formula	symmetry	case	theory	remark	result	measured
Ba<sub>2</sub>PbF<sub>6</sub>	Immm, #71	(1 0 0) face, slab thickness = 4.3 Å	DFT (LDA)	-	electron affinity 0.7 eV	-
Nb8CN3	P-3m1	-	DFT-r2SCAN	-	lattice constant a 3.129 Å; lattice constant c 19.52 Å	-
Co4N	Pm-3m	Zn substituting for Co (12-fold site), 1 in 32	DFT-r2SCAN	-	density of states within about 0.4 eV of the Fermi level 0.849 states/eV per atom; spin polarisation near the Fermi level -77.03 %; net spin moment of the cell 51.03 μB; largest spin moment on one atom 2.097 μB	-
Al₈Fe₄U	C2/m	-	DFT-HSE06	-	density of states within about 0.4 eV of the Fermi level 0.370 states/eV per atom; spin polarisation near the Fermi level -24.89 %; largest spin moment on one atom 2.492 μB	Al8Fe4U (I4/mmm): ordered moment = 1.08 μB (single crystal, for Fe, 4.2 K, single-crystal neutron diffraction)
Ta<sub>14</sub>SiGe	Cmmm, #65	-	AM05	doubtful: it includes the strain energy of another functional's geometry	energy of mixing from Ta7Ge and Ta7Si in the I4/mmm structure 0.257 meV/atom	-
SrAl<sub>4</sub>O<sub>7</sub>	C2/c, #15	Sc atom occupying an Al lattice site (Sc<sub>Al</sub>) (site 2 of 2), 1-in-8 replacement	DFT-PBEsol	-	substitution energy -0.4 eV	-
SrMg2Sn2	P4/nmm	neutral Mg vacancy (4-fold site), 30-atom cell	SG4	-	density of states within about 0.4 eV of the Fermi level 0.329 states/eV per atom	-
BaMg2Si2	I4/mmm	(100) surface, 11.5 Å film	vdW-DF-cx	doubtful: it includes the strain energy of another functional's geometry	surface energy 1.2 J/m2	-
InGa<sub>5</sub>Al<sub>2</sub>N<sub>8</sub>	Cm, #8	C atom occupying a N lattice site (C<sub>N</sub>) (site 1 of 8), 1-in-16 replacement	DFT-r2SCAN	-	lattice constant a 21.70 Å; lattice constant b 3.201 Å; lattice constant c 5.573 Å; mean distance from the doped site to its 4 nearest neighbours 2.003 Å; change in volume per atom 0.679 %	-
NbNi<sub>4</sub>	Imma, #74	(0 0 1) face, slab thickness = 12.2 Å	DFT-r2SCAN	-	surface energy 2.5 J/m2	-
AuSbS<sub>2</sub>	P-1, #2	-	PET-MAD-S 1.6 (machine-learned potential)	-	bulk modulus 21 GPa	-
orthorhombic LuAlO<sub>3</sub>	-	(0 0 1) face, slab thickness = 5.1 Å	PET-OMat-S (machine-learned potential)	-	surface energy 1.4 J/m2	-
Fe<sub>11</sub>Co	P-6m2, #187	Ga atom occupying a Fe lattice site (Ga<sub>Fe</sub>) (site 1 of 6), 9.09% Ga doping	DFT-r2SCAN	doubtful	net spin moment of the cell 26.99 μB	-
CoC<sub>4</sub>N<sub>2</sub>H<sub>4</sub>Cl<sub>2</sub>	Cmmm, #65	atomically thin sheet, number of layers: 2	DFT-HSE06	-	ionization energy 6.5 eV	-
MoPd<sub>5</sub>	Cmmm, #65	-	optB86b-vdW	-	calculated band gap 0.0 eV	-
D019 Fe3Ge	P63/mmc	-	DFT-PBEsol	-	net spin moment of the cell 36.96 μB; largest spin moment on one atom 2.109 μB	ordered moment = 2 μB (hexagonal kagome, Mn3Sn type, for Fe)
Y4Pd2Ag	R-3m	-	DFT-PBEsol	-	density of states within about 0.4 eV of the Fermi level 0.872 states/eV per atom	-
MnFeCu<sub>2</sub>Te<sub>4</sub>	P-42m, #111	-	N12	not the ground state	calculated band gap 0.0 eV	-
24R-SiC	R3m	O substituting for C (site 3 of 8), 3.12% O	SCAN+rVV10	-	net spin moment of the cell 0.000 μB; largest spin moment on one atom 0.000 μB	-
MgTiIrAl	F-43m, #216	(1 1 0) face, slab thickness = 8.8 Å	DFT-PBEsol	-	surface energy 1.9 J/m2	-
Cd<sub>3</sub>InAlO<sub>6</sub>	R3m, #160	neutral Cd vacancy (V<sub>Cd</sub>) (site 3 of 3), 33-atom cell, μ<sub>i</sub> = μ<sub>i</sub>(pure element)	DFT (LDA)	doubtful: it includes the strain energy of another functional's geometry	defect formation energy 5.5 eV	-
LiZrMn<sub>2</sub>Se<sub>6</sub>	P-3m1, #164	-	rVV10	-	density of states within about 0.4 eV of the Fermi level 0.503 states/eV per atom; spin polarisation near the Fermi level 21.98 %; largest spin moment on one atom 3.455 μB	-
CaAg<sub>2</sub>TeSe<sub>4</sub>	Imma, #74	neutral Ag vacancy (V<sub>Ag</sub>) (site 1 of 2), calculated in a cell of 32 atoms	DFT-PBEsol	-	density of states within about 0.4 eV of the Fermi level 0.447 states/eV per atom	-
Pb<sub>4</sub>Sn<sub>4</sub>S<sub>2</sub>Te<sub>5</sub>Se	P2/m, #10	-	PET-MAD-S 1.6 (machine-learned potential)	-	shear modulus (Hill average) 22.59 GPa; Young's modulus (Hill average) 57.63 GPa; highest zone-centre vibration of the computed cell 193.5 cm⁻¹; energy of mixing from Pb2Sn2SSe3 and Pb2Sn2STe3 in the R-3m structure 7.051 meV/atom; Poisson's ratio (Hill average) 0.275; longitudinal speed of sound in a polycrystal 3.235 km/s	-
Ba4PbAt4	C2/m	(110) surface, 9.6 Å film	WC	-	ionization energy 3.1 eV	-
SnSTe	P21/m	-	DFT-r2SCAN	-	density of states within about 0.4 eV of the Fermi level 0.252 states/eV per atom	-
SiBiTe3	-	neutral Te-on-Bi antisite in a sheet, 30-atom cell	DFT-HSE06	-	calculated widest gap near the Fermi level 1.122 eV; net spin moment of the cell 1 μB; largest spin moment on one atom 0.333 μB	-
Fe4Pt3Cu2	C2/m	-	PET-OMat-S (machine-learned potential)	-	volume 13 Å³/atom	-
rock salt ScS	-	K atom occupying a Sc lattice site (K<sub>Sc</sub>), 1-in-16 replacement	DFT-PBEsol	-	density of states within about 0.4 eV of the Fermi level 0.499 states/eV per atom	-
ST12 Ge	-	(1 0 0) face, film thickness: 8.9 Å, termination: H	DFT-PBEsol	-	surface energy relative to the bulk and H2 molecules 0.480 J/m²	-
Sr<sub>4</sub>Zn<sub>2</sub>AlSi<sub>5</sub>	P-6m2, #187	neutral Sr self-interstitial (Sr<sub>i</sub>), 36-atom cell, μ<sub>i</sub> = μ<sub>i</sub>(pure element)	DFT-r2SCAN	-	defect formation energy 2.5 eV	-
SrCaLa<sub>2</sub>In<sub>4</sub>	R-3m, #166	Ag atom occupying an In lattice site (Ag<sub>In</sub>) (14-fold site), 1-in-16 replacement	DFT-r2SCAN	-	substitution energy 0.6 eV	-